DFT results

compound	symmetry	case	measured	method	theoretical band gap [eV]
YB2C2	P4/mbm, #127	-	band gap 0 eV (a metal, no gap)	SCAN	0.00
SrCaS2	P4/mmm, #123	(001) in-plane biaxial strain of +3%, no out-of-plane cell relaxation	-	r²SCAN+D3(BJ)	2.90
In3Al2As3Sb2	R3m, #160	(10-10)-plane biaxial strain: +3%	-	r2SCAN meta-GGA	0.00
PtTeCl2	P-1, #2	-	-	HSE06 hybrid DFT	1.66